DFT results

| Crystal | Space group | Case | Functional | Remark | Result | measured |
|---|---|---|---|---|---|---|
| cubic B3LiN6Sr4 | Im-3m | - | HSEsol | - | calculated band gap 3.17 eV | - |
| Y2GeAs | Cmcm | - | r2SCAN+rVV10 | - | calculated band gap 0.00 eV | - |
| hübnerite (manganese(II) tungstate) | - | (0 1 0) surface | HSE06, as a correction to r2SCAN+rVV10 | - | ionisation energy by HSE06 6.26 eV; electron affinity by HSE06 at the most stable face 3.18 eV | - |
| trigonal Mn2Pd7Sn3 | P-3m1 | (01-13) surface | r²SCAN | - | surface energy 1.24 J/m2 | - |
| orthorhombic Ba3Sn5 | Cmcm | (1 0 0) surface | GGA-PBEsol | - | surface energy 0.58 J/m2 | - |
| monoclinic Cu2GeSSe2 | Cc | - | r2SCAN+rVV10 | - | bulk modulus 75 GPa | - |
| tetragonal AlGaSe4Zn | I-4 | - | r²SCAN | - | density 4.68 g/cm³; energy above competing phases 1 meV/atom | - |
| orthorhombic CaCu6In6 | Immm | - | r²SCAN | - | net magnetic moment 0.00 μB/atom | - |
| rhombohedral B6Ba7O18Sn | R-3 | - | r²SCAN | - | bulk modulus 69 GPa | - |
| orthorhombic Nb2O4Sr | Pbcm | (0 1 0) surface | band alignment (HSE06, as a correction to r2SCAN) | - | barrier for electrons from GaN by HSE06 2.93 eV; barrier for holes from GaN by HSE06 -4.27 eV; limiting barrier from GaN by HSE06 at the most stable face -4.27 eV | - |
| orthorhombic S2Sc3Se | Immm | - | r²SCAN | - | volume 18.6 Å³/atom | - |
| OsSe2 | Pnnm | (101) surface | r²SCAN | - | surface energy 1.06 J/m2 | - |
| rhombohedral AlCr3Mn2Se8 | R-3m | - | r2SCAN+rVV10 | - | bulk modulus 77 GPa | - |
| monoclinic Ba6IrO2 | C2/c | - | r²SCAN | - | density 4.36 g/cm³; energy above competing phases 57 meV/atom; cohesive energy 4.07 eV/atom; states at Fermi level 0.48 per eV per atom | - |
| high-temperature clinoenstatite (MgSiO3) | C2/c | - | r²SCAN | - | electronic permittivity by r2SCAN 2.68 | MgSiO3 (Pbca): electronic permittivity = 2.76 (along a, 60 K, polarised infrared reflectance) |
| monoclinic HO7P2Tl | P2_1/c | (1 1 -1) surface | r2SCAN+rVV10 | - | surface energy 0.49 J/m2 | - |
| orthorhombic GaPd4Si | Pnma | - | r²SCAN | - | density 9.94 g/cm³; energy above competing phases -4 meV/atom; cohesive energy 4.65 eV/atom; states at Fermi level 0.31 per eV per atom | - |
| hexagonal AlNZr2 | P6_3/mmc | (10-10) surface | the study of adsorption in HSE06 (starting from r2SCAN's structures) | - | adsorption energy of H by HSE06 -0.961 eV | - |
| cubic Co7Fe | Fm-3m | - | r²SCAN | - | shear modulus 92 GPa; Young's modulus 240 GPa | - |
| chalcopyrite copper aluminum sulfide | - | - | HSE | - | calculated band gap 3.14 eV | band gap = 3.49 eV (300 K, optical) |
| rhombohedral Bi8Cd16O48Sb7Ta | R3 | - | r2SCANh | - | calculated band gap 3.24 eV | - |
| tetragonal La2Rh4Sb3Sn | P-4m2 | - | r2SCAN+rVV10 | - | formation energy -0.94 eV/atom | - |
| tetragonal Ca3N3Ni4Si4 | I4/mmm | - | r²SCAN | - | bulk modulus 132 GPa | - |
| In2Al4O9 | P-3c1 | interstitial Na | r²SCAN | with one Al atom pushed out of its site | volume that one added Na atom takes up 21.0 Å³ | - |
| monoclinic Ba2Se2SiTe2 | P2_1/m | - | r2SCAN+rVV10 | - | net magnetic moment 0.00 μB/atom | - |
| monoclinic AsRh2Sn | P2_1/c | (1 1 1) surface | r²SCAN | - | surface energy 1.35 J/m2 | - |
| trigonal Ba4Ni2Zn | P-3m1 | - | GGA-PBEsol | - | bulk modulus 18 GPa | - |
| CaMg6Ga2 | P4/mmm | (112) surface | RPBE | on (112), next to Ca, Ga and Mg | barrier to splitting gaseous H2 in RPBE 0.60 eV; transition-state energy for splitting H2 in RPBE 0.60 eV; energy of H2's fragments side by side in RPBE -0.06 eV | - |
| tetragonal NbTa7 | I4/mmm | (1 0 1) surface | r²SCAN | - | work function 4.06 eV | - |
| monoclinic GeNd2O5 | P2_1/c | - | r²SCAN | - | density 6.31 g/cm³; energy above competing phases -16 meV/atom | GeNd2O5 (phase not stated): density = 6.55 g/cm³ |
| InI2Br | P1 | - | HSE | - | calculated band gap 2.62 eV | - |
| monoclinic AsFeSe | P2_1/c | - | the RPA on formation and cohesion (on r2SCAN's orbitals) | - | cohesive energy by the RPA 3.49 eV per atom | - |